DFT results

Sr2GeO4 (No. 11) / r²SCAN+D3(BJ) (remark: without LO-TO splitting) / ω_max(Γ): 753 cm^-1
MgHf2O5 (No. 63) / r2SCAN / V/N: 13 Å³ per atom
TiAu4 (No. 87), under uniaxial strain of -1.5% in the [100] direction / r²SCAN+SOC / DOS within ~0.2 eV of E_F: 0.620 states/eV per atom
TaAs2 (No. 181) / OFR2 / V/N: 17 Å³ per atom
Y10PN (P2/m) / PET-MAD-S 1.6 (machine-learned potential) / E_form: -0.5 eV atom⁻¹
YHfNb2Ge2 (No. 99) / PET-MAD-S 1.6 (machine-learned potential) / V/N: 20 Å³ per atom
FrPtH (No. 63) / optB88-vdW (remark: doubtful) / orientationally averaged effective hole mass (harmonic average): 0.707 m₀
Au4In7Sb (No. 215) / PBEsol / V/N: 24 Å³ per atom
RuTe2 (Pa-3), at 3 GPa / LAK / calculated direct gap E_g,dir: 0.720 eV
ZrTiGe (I4/mmm) / PBEsol / DOS within ~0.2 eV of E_F: 0.912 states/eV per atom / polycrystalline shear modulus in the Voigt-Reuss-Hill approximation: 67.51 GPa / Hill Young's modulus E_H: 173.9 GPa / Drude plasma energy ħω_p averaged over directions: 3.838 eV / Drude plasma frequency for light polarized in the basal plane: 4.004 eV / Drude plasma energy ħω_p along the c axis: 3.485 eV
Y3LuGa2B2 (No. 8) / r2SCAN / crystallographic density D_x: 6.322 g/cm³ / mean nearest-neighbour distance: 2.575 Å / a: 8.270 Å / unit-cell edge length b: 7.462 Å / unit-cell parameter c: 5.532 Å / angle between the a and c axes of the conventional cell: 112.0 °
Lu2BiAsO8 (No. 5), -1.2% equibiaxial strain in (001) / HSE12 / calculated bandgap energy: 3.7 eV
Ir2P2TeS (No. 4) / r2SCAN / electron effective mass m*: 0.66 m₀
VIrGe (No. 216) / r2SCAN / E_form: -0.6 eV atom⁻¹
WMo5N3 (P3m1) / HSE06 / calculated bandgap energy: 0.0 eV
MgRhZnGa (F-43m) / HSE12s / wavenumber of the lowest-lying optical phonon at the Brillouin zone centre (negative if imaginary): 94.63 cm^-1
FeCuS (P4/nmm) / MS-B86bl / V/N: 14 Å³ per atom
KHF (No. 12) / PBEsol+D4 / V/N: 17 Å³ per atom
HfZr3Ir4As4 (No. 215) / AM05 / orientationally averaged effective hole mass (harmonic average): 0.177 m₀ / polycrystalline shear modulus in the Voigt-Reuss-Hill approximation: 67.04 GPa / Hill Young's modulus E_H: 178.4 GPa / maximum phonon frequency at Γ (simulation cell): 251.2 cm^-1 / energy of mixing ΔE_mix (reference states: ZrIrAs and HfIrAs, both in space group F-43m): -0.381 meV/atom / Poisson's ratio ν_H in the Hill approximation: 0.330
BaEu3Zn2 (P4mm) / HISS / calculated bandgap energy: 0.0 eV
Ti3Mo2Pt (P4/mmm) / r2SCAN / a: 3.176 Å / unit-cell parameter c: 9.311 Å / crystallographic density D_x: 9.383 g/cm³ / mean nearest-neighbour distance: 2.716 Å / minimum first-shell coordination distance d_min of Ti: 2.702 Å / distance from titanium to the furthest atom in its first coordination sphere: 3.176 Å
PbWO4 (No. 63) / MS-B86bl / V/N: 14 Å³ per atom [lab value: PbWO4 (I41/a): volume = 14.91 Å³/atom (diffraction)]
Zr2AgGa (P4/mmm) / r²SCAN+SOC / DOS within ~0.2 eV of E_F: 0.818 states/eV per atom / Fermi-surface average of v_F: 3.856 10⁵ m/s
CsRbCa2As2 (No. 99), using the CsRbCa2P2 cell parameters / HSE06 / calculated bandgap energy: 2.2 eV